First-principles data

Crystal  Symmetry  Case  Functional  Result  expt.
tetragonal Mg2Hg2ZnSe5  I-4m2, #119  -  HSE  calculated minimum direct band gap 1.331 eV  -
monoclinic C10H4Br2N4S4  P21/c, #14  -  HSE06+D3(BJ)  calculated minimum direct band gap 1.952 eV  -
Ba3V2O8  C2/m  -  HSE  calculated minimum direct band gap 5.623 eV  Ba3V2O8 (R-3m): band gap = 3.57 eV (powder, UV-vis diffuse reflectance)
Pb3P2Se6  P-3  -  HSE  calculated minimum direct band gap 1.891 eV  -
rhombohedral Bi2SbGaSe6  R3m, #160  -  HSE06+D3(BJ)  calculated minimum direct band gap 0.686 eV  -
tetragonal CdZnTe2  P-4m2, #115  +3% uniaxial strain along [110], other dimensions held  GGA-PBEsol  calculated minimum direct band gap 0.682 eV  -
BaTa2Se2S4  Cm  at 0.5 GPa  r²SCAN  calculated minimum direct band gap 1.346 eV  -
rhombohedral GaAl4P4As  R3m, #160  -  HSE12  calculated minimum direct band gap 3.048 eV  -
2H-WTe2  P63/mmc  at 1 GPa  r²SCAN+rVV10  calculated minimum direct band gap 1.086 eV  -
orthorhombic SbNO2Cl6  Cmmm, #65  -  r²SCAN50  calculated minimum direct band gap 5.211 eV  -
rhombohedral Al6N5As  R3, #146  +0.5% biaxial strain in the (0001) plane  rSCAN  calculated minimum direct band gap 2.662 eV  -
PbAg2C2O6  P-3  -  DFT-LDA  calculated minimum direct band gap 2.739 eV  -
monoclinic C14H24Si2  C2/m, #12  at 0.5 GPa  HSE06+D3  calculated minimum direct band gap 5.727 eV; m_h* (harmonic average over directions) 2.675 m_0  -
monoclinic YAgSe2  C2/m, #12  +3% biaxial strain in the (100) plane, other dimensions held  TPSSh  calculated minimum direct band gap 2.569 eV  -
monoclinic C10H10Br4N2Zn  P21/c, #14  on the lattice of C10H10Cl4N2Zn  r²SCAN+D3(BJ)-ATM  calculated minimum direct band gap 2.033 eV  -
CdHg2S2Se  Cmc21  at 1.5 GPa  GAM  calculated minimum direct band gap 0.153 eV  -
cubic zinc hexafluorotitanate  Fm-3m, #225  -  HSE  calculated minimum direct band gap 6.761 eV  -
Lu2O2S  P-3m1  -  GGA-PBEsol  calculated minimum direct band gap 3.046 eV  optical gap = 4.48 eV (at an unstated temperature, by diffuse reflectance, on a powder)
Li4NCl  R-3m  +3% biaxial strain in the (10-10) plane, other dimensions held  PBE0@PBE  calculated minimum direct band gap 3.545 eV  -
tetragonal Cs2TlCl5  I4mm, #107  -1.5% uniaxial strain along [110]  HSE  calculated minimum direct band gap 3.697 eV; m_h* (harmonic average over directions) 2.873 m_0; elastic strain energy 0.089 meV/atom; σ (uniaxial, tension positive) -0.072 GPa  -
Au4AlGa3O8  P1  -  GW (G₀W₀@HSE06)  calculated minimum direct band gap 1.600 eV  -
orthorhombic In8P7As  Fmm2, #42  -  SCAN0  calculated minimum direct band gap 1.998 eV  -
M'-lutetium tantalate  P2/c, #13  +1% biaxial strain in the (100) plane  HSEsol  calculated minimum direct band gap 5.941 eV  -
cubic SrZnYTaO6  F-43m, #216  -  SCAN  calculated minimum direct band gap 3.293 eV  -